Calculated properties

crystal & symmetry & case & experiment & theory & remark & top optical phonon [cm-1] \\
\hline
litharge (PbO) & - & - & - & rev-vdW-DF2 & without LO-TO splitting & 396 \\
ordered In0.25Ga0.25Al0.5Sb & Cm & - & - & PET-MAD-S 1.6 (machine-learned potential) & without LO-TO splitting & 311 \\
ScNiP & F-43m & - & - & GGA-PBEsol & without LO-TO splitting & 317 \\
ordered In$_{0.5}$Al$_{1.5}$Se$_{3}$ & Cm, #8 & - & - & MACE-MPA-0 (machine-learned potential) & without LO-TO splitting & 374 \\
ScAlO$_{3}$ & C2/m, #12 & -1.6% biaxial strain in the (001) plane & - & GGA-PBEsol & without LO-TO splitting & 777 \\
tetragonal BaTiO$_{3}$ & - & -1.2% biaxial strain in the (001) plane & unstrained BaTiO3 (P4mm): highest zone-centre phonon = 519 cm⁻¹ (polycrystal, Raman) & GGA-PBE & without LO-TO splitting & 606 \\
B2 NiAl & Pm$\bar{3}$m, #221 & - & - & DFT-LDA & without LO-TO splitting & 309 \\
Ni$_{2}$InSb & P4/mmm, #123 & - & - & PET-OMat-S (machine-learned potential) & without LO-TO splitting & 166 \\
GaInPSb & Pmm2, #25 & +1% biaxial strain in the (001) plane & - & GGA-PBE & without LO-TO splitting & 284 \\
wurtzite InSb & P63mc & -1.5% uniaxial strain along [1-100] & unstrained InSb (F-43m): highest zone-centre phonon = 179.5 cm⁻¹ (300 K, THz-TDS and far-FTIR reflectivity) & r2SCAN meta-GGA & without LO-TO splitting & 178 \\
Ti2GeO6 & C222 & - & - & GGA-PBE & without LO-TO splitting & 968 \\
CsTlTiBr$_{6}$ & P3m1, #156 & - & - & PET-MAD-S 1.6 (machine-learned potential) & without LO-TO splitting & 248 \\
LaAlS3 & I-4m2 & - & - & GGA-PBEsol & without LO-TO splitting & 409 \\
LaCdGa & P$\bar{6}$m2, #187 & - & - & SevenNet-0 (machine-learned potential) & without LO-TO splitting & 133 \\
nitratine (NaNO$_{3}$) & - & +0.75% biaxial strain in the (0001) plane & NaNO3 (R-3c): highest zone-centre phonon = 1384 cm⁻¹ (powder, film, micro-Raman) & GGA-PBEsol & without LO-TO splitting & 1411 \\
LaYAl$_{2}$O$_{6}$ & R32, #155 & +1.2% uniaxial strain along [11-20] & - & GGA-PBEsol & without LO-TO splitting & 743 \\
TaMn2 & P63/mmc & -0.8% biaxial strain in the (0001) plane & - & GGA-PBEsol & without LO-TO splitting & 331 \\
K$_{5}$AgTe$_{3}$ & P$\bar{6}$2m, #189 & - & - & PET-MAD-S 1.6 (machine-learned potential) & without LO-TO splitting & 146 \\
CdHgZn2Te4 & P3m1 & - & - & PET-OMAD-S (machine-learned potential) & without LO-TO splitting & 184 \\
Ge$_{3}$Si$_{8}$C & Cm, #8 & - & - & PET-OMAD-S (machine-learned potential) & without LO-TO splitting & 636 \\
trigonal Se & P3$_{2}$21, #154 & +2% biaxial strain in the (0001) plane & unstrained Se (trigonal, P3121): highest zone-centre phonon = 237 cm⁻¹ (A1 Raman) & PBE+D3(BJ) & without LO-TO splitting & 207 \\
anatase (TiO$_{2}$) & - & +2% biaxial strain in the (001) plane & unstrained TiO2 (anatase, I41/amd): highest zone-centre phonon = 639 cm⁻¹ (powder, Raman) & GGA-PBEsol & without LO-TO splitting & 575 \\
K$_{5}$NaS$_{3}$ & P$\bar{6}$2m, #189 & - & - & GGA-PBE & without LO-TO splitting & 276 \\
TiW & Pm$\bar{3}$m, #221 & +1% biaxial strain in the (001) plane, other dimensions held & - & GGA-PBE & without LO-TO splitting & 232 \\
Ag$_{2}$TaNbO$_{6}$ & R3, #146 & - & - & SevenNet-l3i5 (machine-learned potential) & without LO-TO splitting & 871 \\
Ru$_{3}$O$_{8}$ & Cmmm, #65 & - & - & MACE-MPA-0 (machine-learned potential) & without LO-TO splitting & 740 \\
rutile SnO$_{2}$ & P4$_{2}$/mnm, #136 & +1.6% biaxial strain in the (001) plane, other dimensions held & unstrained SnO2 (rutile, P42/mnm): highest zone-centre phonon = 779.5 cm⁻¹ (powder, 80 K, Raman spectroscopy) & MACE-MPA-0 (machine-learned potential) & without LO-TO splitting & 670 \\
ordered Ga$_{0.5}$Al$_{0.5}$P & P$\bar{4}$m2, #115 & - & - & GGA-PBEsol & without LO-TO splitting & 434 \\
ZrTi$_{2}$N$_{2}$O & I4mm, #107 & - & - & GGA-PBEsol & without LO-TO splitting & 622 \\
Cs$_{2}$VPbCl$_{6}$ & Fm$\bar{3}$m, #225 & - & - & GGA-PBEsol & without LO-TO splitting & 284 \\
TiRhAl & P3m1, #156 & - & - & GGA-PBE & without LO-TO splitting & 320 \\
ordered Sn$_{0.5}$Ge$_{0.5}$ & F$\bar{4}$3m, #216 & +1.5% biaxial strain in the (001) plane & - & PET-OMAD-S (machine-learned potential) & without LO-TO splitting & 223 \\